Simulation summary

1. α-Ta2C (space group P-3m1, No. 164): HSE06 minimum optical phonon frequency ω_min at the Γ point (imaginary modes negative) 133.8 cm-1
2. NaSnP (space group P6_3mc, No. 186): r²SCAN+D3(BJ) average lattice thermal conductivity at 300 K 3.915 W/mK, 300 K lattice thermal conductivity (LTC) transverse to the c axis 4.973 W/mK, phonon thermal conductivity along the c-axis at 300 K 1.798 W/mK, directionally averaged lattice thermal conductivity at 300 K without isotope scattering 4.068 W/mK
3. wurtzite MgSe (space group P6_3mc, No. 186), +2% equibiaxial strain in (0001): r2SCAN (remark: without LO-TO splitting) highest-frequency Γ mode without LO–TO splitting 283 cm-1
4. Heusler ZrCu2In, at a pressure of 2 GPa: PBEsol cell volume per atom 15.7 Å3/atom [experiment: ZrCu2In (Fm-3m) at ambient pressure: volume = 16.15 Å³/atom (diffraction)]
5. ScWN3 (space group Pmc21): PBEsol formation enthalpy -0.97 eV per atom
6. ordered InP0.5As0.25Sb0.25 (space group P3m1, No. 156): PBEsol formation enthalpy -0.13 eV per atom
7. ScCu2Ga4 (space group R-3m), on the lattice of ScIr2Ga4: r2SCAN average nearest-neighbor distance ⟨dNN⟩ 2.530 angstrom, mean distance between the copper site and the 11 closest atoms 2.748 angstrom
8. Hg3Sn2Se2Te3 (space group R3m, No. 160): PBEsol (remark: without LO-TO splitting) highest-frequency Γ mode without LO–TO splitting 149 cm-1
9. Ir2MnGa (space group P4/mmm, No. 123): MACE-MPA-0 (machine-learned potential) formation enthalpy -0.33 eV per atom
10. Ca4MgTe4S (space group Immm, No. 71): HISS highest phonon frequency at q = 0 for the cell used in the calculation 274.4 cm-1
11. WPt3 (space group Pm-3m, No. 221): N12 calculated bandgap energy 0.00 eV
12. δ′-NbN, uniaxially strained by +1.6% along [0001]: BEEF-vdW calculated bandgap energy 0.00 eV [experiment: unstrained NbN (δ, cubic, Fm-3m): band gap = 0 eV (a metal, no gap)]
13. HgGaAlTe3Se (space group P1, No. 1): TASK electron effective mass m* 0.20 m_0
14. SnO (space group Pmn2_1, No. 31): LDA (remark: doubtful: it relaxed to a cell whose proportions differ from the given one's by over 8%; without LO-TO splitting) highest-frequency Γ mode without LO–TO splitting 484 cm-1
15. MoSi2-type Ti2Pd: HSE06 cell volume per atom 15.8 Å3/atom [experiment: volume = 16.00 Å³/atom (diffraction)]
16. Sc2InN3 (space group Pmmm, No. 47): HSE06 calculated minimum direct band gap 1.843 eV
17. MgLaCuZn (space group F-43m): r2SCAN average DOS within approximately ±0.2 eV of the Fermi level 0.495 states/eV per atom, ⟨vF⟩ 4.581 10⁵ m/s, intraband plasma frequency ωp (isotropic average) 3.436 eV, direction-averaged resistivity scaling figure of merit (ρ0λ) 20.70 10⁻¹⁶ Ω m²
18. BaPtZnIn (space group R3m), +1.5% uniaxial strain along [0001], other dimensions held: PBEsol (remark: without LO-TO splitting) highest-frequency Γ mode without LO–TO splitting 187 cm-1
19. ordered Cs0.5Rb0.5PbI3 (space group Pmn2_1, No. 31): r²SCANh+SOC calculated bandgap energy 2.57 eV
20. Nb3Rh (space group Pm-3n): vdW-DF3-opt1 formation enthalpy -0.28 eV per atom
21. ordered Sn0.25Ge0.5Si0.25S2 (space group P-4, No. 81): HSE06 cell volume per atom 25.3 Å3/atom
22. Mg2HgZn3Se6 (space group P3m1, No. 156): PBEsol ΘD (elastic) 222.7 K
23. B6P2AsSb3 (space group P3m1), -2.4% biaxial strain in the (10-10) plane: PET-MAD-S 1.6 (machine-learned potential) cell volume per atom 14.6 Å3/atom
24. ordered Mg1.75Zn0.25Ge (space group P-43m, No. 215): HSE06 Voigt–Reuss–Hill shear modulus 44.55 GPa, modulus of elasticity (Hill average) 105.5 GPa, highest phonon frequency at q = 0 for the cell used in the calculation 332.1 cm-1, ν_VRH 0.184, longitudinal sound velocity vl (polycrystalline) 5.785 km/s, S-wave velocity of the polycrystalline material 3.601 km/s
25. BaLaI5 (space group C2/c, No. 15): HSE06 calculated bandgap energy 3.25 eV
26. Mg2NbO3 (space group C2/m, No. 12): HSE06 formation enthalpy -2.42 eV per atom
27. AgCuAl4 (space group R-3m, No. 166): LDA average DOS within approximately ±0.2 eV of the Fermi level 0.281 states/eV per atom
28. InSbS3 (space group Cmc2_1, No. 36): r²SCAN+D3(BJ) (remark: without LO-TO splitting) highest-frequency Γ mode without LO–TO splitting 319 cm-1
29. BaPtAl2 (space group R-3m, No. 166): r2SCAN average DOS within approximately ±0.2 eV of the Fermi level 0.681 states/eV per atom, ⟨vF⟩ 4.623 10⁵ m/s, intraband plasma frequency ωp (isotropic average) 4.755 eV, in-plane Drude plasma frequency 5.587 eV, intraband plasma energy for polarisation parallel to the c axis 2.324 eV, direction-averaged resistivity scaling figure of merit (ρ0λ) 13.41 10⁻¹⁶ Ω m²
30. Ti3C (space group R-3c): vdW-DF2 formation enthalpy -0.43 eV per atom
31. Al2BiSbO8 (space group Cmmm, No. 65): PBEsol harmonic mean of the directional hole effective masses 1.299 m_0, Voigt–Reuss–Hill shear modulus 107.0 GPa, modulus of elasticity (Hill average) 272.1 GPa, ν_VRH 0.272, longitudinal sound velocity vl (polycrystalline) 7.196 km/s
32. LiYPdGe (space group F-43m, No. 216): PBEsol (remark: without LO-TO splitting) highest-frequency Γ mode without LO–TO splitting 344 cm-1